DFT results

According to DFT-HSE06, NH4F [P6_3mc, #186] has a theoretical band gap of 7.81 eV.
According to r2SCAN+U+rVV10, Ca2CoO2Br2 [Cmce, #64] has a magnetic moment of 0.00 μB per atom.
According to DFT-r2SCAN, AuCl [Ibam, #72] has a formation energy of -0.29 eV per atom. When AuCl (I41/amd) is measured, the formation enthalpy is -35 kJ/mol (298 K, thermochemical tables).
According to DFT-r2SCAN, LaRh2H4 [I41/a] has a density of 7.87 g/cm³, a cohesive energy of 3.87 eV/atom and a states at Fermi level of 0.489 per eV per atom.
At the DFT-r2SCAN level, ZnHfF6 [Fm-3m] shows a density of 4.59 g/cm³, an energy above competing phases of 14 meV/atom and a cohesive energy of 5.14 eV/atom.
At the DFT-HSE06 level, CaAu2ThO4 [C2/m, #12] shows a theoretical band gap of 3.82 eV.
According to DFT-PBE, SmScF6 [Imma] has a density of 2.63 g/cm³ and an energy above competing phases of 57 meV/atom.
At the DFT-r2SCAN level, Sc4Ru3Cu4Zn7 [P4/mmm] shows a bulk modulus of 121 GPa.
According to r2SCAN+rVV10, KH4BO4 [I-4] has a magnetic moment of 0.00 μB per atom.
At the r2SCAN+rVV10 level, TaVI6 [P-31m, #162] shows a density of 5.78 g/cm³, an energy above competing phases of 16 meV/atom and a cohesive energy of 3.39 eV/atom.
At the DFT-r2SCAN level, Li5CrBr8 [Cmmm, #65] shows a volume of 23.1 Å³ per atom.
At the DFT-r2SCAN level, LiEu2CuSb2 [Pmma, #51] shows a volume of 25.4 Å³ per atom.
According to DFT-r2SCAN, SrPdCd2 [Cmcm, #63] has a density of 7.22 g/cm³, an energy above competing phases of -24 meV/atom, a cohesive energy of 2.53 eV/atom and a states at Fermi level of 0.55 per eV per atom.
At the r2SCAN+rVV10 level, CrB2O4F2 [Cm, #8] (remark: the magnetic order is undecided) shows a magnetic moment of 0.00 μB per atom.
At the DFT-r2SCAN level, C40 VSi2 [P6222] shows a shear modulus of 162.6 GPa and a Young's modulus of 379 GPa. In the lab, it shows a shear modulus of 147.9 GPa (single crystal, Hill average of measured single-crystal elastic constants) and a Young's modulus of 331 GPa.
According to r2SCAN+rVV10, Re2OBr4Cl2 [C2/m, #12] has a volume of 23.9 Å³ per atom.
At the r2SCAN+rVV10 level, CuAlP2Se6 [P31c] shows a density of 4.51 g/cm³, an energy above competing phases of -18 meV/atom and a cohesive energy of 3.48 eV/atom.
At the a fit to the RPA's screening (on r2SCAN's bands) level, Sr2HfO4 [P21/c] shows an inverse range of the screening of 1.39 Å⁻¹.
According to DFT-r2SCAN, Eu3Ni13B2 [P6/mmm] has a formation energy of -0.23 eV per atom.
According to r2SCAN+rVV10, AgRhP2Se6 [P-31c, #163] has a volume of 23.1 Å³ per atom.
At the DFT-r2SCAN level, CoRhPd2Sn4 [Pm, #6] shows a shear modulus of 44 GPa and a Young's modulus of 118 GPa.
At the DFT-HSE06 level, Cs3LuCl6 [P21/c] shows a theoretical least direct gap of 6.77 eV.
According to DFT-PBE, CsSbF6 [P6_3mc, #186] has a formation energy of -2.53 eV per atom.
At the r2SCAN+rVV10 level, Ni(ClO4)2 [R-3] shows a density of 3.16 g/cm³, an energy above competing phases of 164 meV/atom and a cohesive energy of 2.95 eV/atom.